According to LDA, FeCo2Ga (Fm-3m) (at 4.5 GPa) has a net magnetic moment μ of 1.21 Bohr magnetons per atom. As measured, FeCo2Ga (Fm-3m) at ambient pressure has a net moment of 1.26 μB/atom. At the r2SCAN+rVV10 level, F6Ge2Mn (No. 2) shows a net magnetic moment μ of 0.56 Bohr magnetons per atom. According to r2SCAN, Mn2NiPdSb2 (No. 160) ((0001) biaxial strain, ε = +1%) has a net magnetic moment μ of 1.37 Bohr magnetons per atom. According to GAM, URuSn5 (P4/mmm) has a net magnetic moment μ of 0.00 Bohr magnetons per atom. According to PBE+U, FeMo2O8Tl (No. 164) has a net magnetic moment μ of 0.42 Bohr magnetons per atom. At the LDA+U level, Ba2MnO6Pb (No. 164) (up-up-down spin configuration) shows a net magnetic moment μ of 0.10 Bohr magnetons per atom. At the r2SCAN level, Fe4CoSb4 (I4/m) shows a net magnetic moment μ of 1.30 Bohr magnetons per atom. At the PBEsol level, MoFe4Au (F-43m) (remark: doubtful) shows a net magnetic moment μ of 1.04 Bohr magnetons per atom. According to PBEsol, GaNiPt4 (No. 65) (ferromagnetic (001) planes stacked antiferromagnetically) has a net magnetic moment μ of 0.00 Bohr magnetons per atom. At the r2SCAN level, CoMo2Ru3 (No. 187) shows a net magnetic moment μ of 0.35 Bohr magnetons per atom. At the WC level, CoFe5Rh2 (No. 139) shows a net magnetic moment μ of 2.21 Bohr magnetons per atom. According to PBEsol, BCo6Hf2 (No. 225) ((001) biaxial strain, ε = -1.5%) has a net magnetic moment μ of 0.18 Bohr magnetons per atom. According to WC, GaMnNi6 (No. 187) has a net magnetic moment μ of 0.65 Bohr magnetons per atom. At the WC level, Co2Fe2Ni3Pt (No. 107) shows a net magnetic moment μ of 1.41 Bohr magnetons per atom. At the PBEsol level, Eu2PBr (R-3m) (+2% uniaxial strain along [11-20], other dimensions held) shows a net magnetic moment μ of 3.48 Bohr magnetons per atom. At the PBEsol level, CdMgMn4S2Se4 (No. 1) (constrained to the MgCdZn4S2Se4 lattice) shows a net magnetic moment μ of 1.65 Bohr magnetons per atom. At the WC level, Gd2LaOSn (No. 123) (remark: not the ground state) shows a net magnetic moment μ of 2.85 Bohr magnetons per atom. At the r2SCAN level, Co2La2NiPt (No. 44) shows a net magnetic moment μ of 0.50 Bohr magnetons per atom. According to r2SCAN, KFeO3 (R-3) has a net magnetic moment μ of 0.00 Bohr magnetons per atom. At the PBEsol+SOC level, Fe5Pt3 (No. 139) (constrained to the Fe5Co3 lattice) shows a net magnetic moment μ of 1.74 Bohr magnetons per atom. According to rMS-RPBEl, Cd5Sc4Ti (No. 123) ((110) biaxial strain, ε = +1%) has a net magnetic moment μ of 0.13 Bohr magnetons per atom. According to TASK, Co6GeV (No. 123) ((001) biaxial strain, ε = -1.5%) (remark: doubtful) has a net magnetic moment μ of 0.83 Bohr magnetons per atom. According to BEEF-vdW, NbMnSe5 (P21/m) (remark: not the ground state) has a net magnetic moment μ of 0.51 Bohr magnetons per atom. At the AM05 level, CoNiRuV (No. 47) shows a net magnetic moment μ of 0.15 Bohr magnetons per atom. According to HSE06, L10 FeNi (No. 123) (+4.5% shear deformation between [001] and [110]) has a net magnetic moment μ of 1.83 Bohr magnetons per atom. In experiments on unstrained Fe0.5Ni0.5 (alloy, Fm-3m), the saturation moment per atom is 1.65 μB (magnetisation). According to r2SCAN, Hf2MgNi9 (No. 123) ((001) biaxial strain, ε = +0.8%) has a net magnetic moment μ of 0.09 Bohr magnetons per atom. According to optB88-vdW+SOC, CoGaNi2 (No. 123) has a net magnetic moment μ of 0.45 Bohr magnetons per atom. According to HSE03, AgCu5Ni2 (No. 12) (uniaxial strain ε = +3% along [001]) has a net magnetic moment μ of 0.19 Bohr magnetons per atom. According to LDA, CoPt2 (No. 139) has a net magnetic moment μ of 0.83 Bohr magnetons per atom. At the PBEsol level, B2 CoSi (uniaxial strain ε = -0.8% along [001]) shows a net magnetic moment μ of 0.24 Bohr magnetons per atom. According to SCAN, FeCo3N (Pm-3m) (+2.4% uniaxial strain along [110]) has a net magnetic moment μ of 1.59 Bohr magnetons per atom. According to v2-sregTM, CrNbO3 (No. 167) has a net magnetic moment μ of 0.98 Bohr magnetons per atom.